DFT results

1T-PtS2 [P-3m1], +3% biaxial strain in the (10-10) plane, other dimensions held / r2SCAN+D3(BJ) (remark: without LO-TO splitting) / ω_max(Γ) 335 cm^-1 [lab value: PtS2 (P-3m1): highest zone-centre phonon 343 cm⁻¹ (film, Raman)]
Hf3TiRh4P4 [P-43m] / GGA-PBEsol / E_form -1.02 eV per atom